Simulation summary

2H-WS2 (P63/mmc), +3% biaxial strain in the (0001) plane; rVV10 (remark: without LO-TO splitting); highest phonon wavenumber at q = 0 (without LO–TO splitting) 402 1/cm [experimental value: WS2 (P63/mmc): highest zone-centre phonon = 438 cm⁻¹ (at 300 K, by infrared reflectance, on a pressed pellet)]
CuPt (No. 123), at p = 3 GPa; PET-OMat-S (machine-learned potential) (remark: without LO-TO splitting); highest phonon wavenumber at q = 0 (without LO–TO splitting) 229 1/cm
Ge4S7Se (No. 160); SevenNet-l3i5 (machine-learned potential) (remark: without LO-TO splitting); highest phonon wavenumber at q = 0 (without LO–TO splitting) 320 1/cm
anti-CdCl2-type Cs2O; revPBE+D3(BJ) (remark: without LO-TO splitting); highest phonon wavenumber at q = 0 (without LO–TO splitting) 287 1/cm
FeTiLa2O6 (No. 123); MACE-MPA-0 (machine-learned potential) (remark: without LO-TO splitting); highest phonon wavenumber at q = 0 (without LO–TO splitting) 604 1/cm
delafossite AgLuO2, uniaxially strained by +0.5% along [11-20]; DFT-PBEsol (remark: without LO-TO splitting); highest phonon wavenumber at q = 0 (without LO–TO splitting) 619 1/cm
InAgS2 (No. 166), lattice parameters set to AgBiS2 values; MACE-MPA-0 (machine-learned potential) (remark: without LO-TO splitting); highest phonon wavenumber at q = 0 (without LO–TO splitting) 217 1/cm
GeSe, nanosheet; PET-OMat-S (machine-learned potential) (remark: without LO-TO splitting); highest phonon wavenumber at q = 0 (without LO–TO splitting) 232 1/cm
V6PtSi (Pm-3), -0.75% biaxial strain in the (001) plane; PET-OMat-S (machine-learned potential) (remark: without LO-TO splitting); highest phonon wavenumber at q = 0 (without LO–TO splitting) 332 1/cm
Zr3HfC3N (No. 160); PET-OMAD-S (machine-learned potential) (remark: without LO-TO splitting); highest phonon wavenumber at q = 0 (without LO–TO splitting) 660 1/cm
Ru3W3P2 (No. 6); PET-OMat-S (machine-learned potential) (remark: without LO-TO splitting); highest phonon wavenumber at q = 0 (without LO–TO splitting) 428 1/cm
BeZnSe2 (R3m); DFT-PBEsol (remark: without LO-TO splitting); highest phonon wavenumber at q = 0 (without LO–TO splitting) 514 1/cm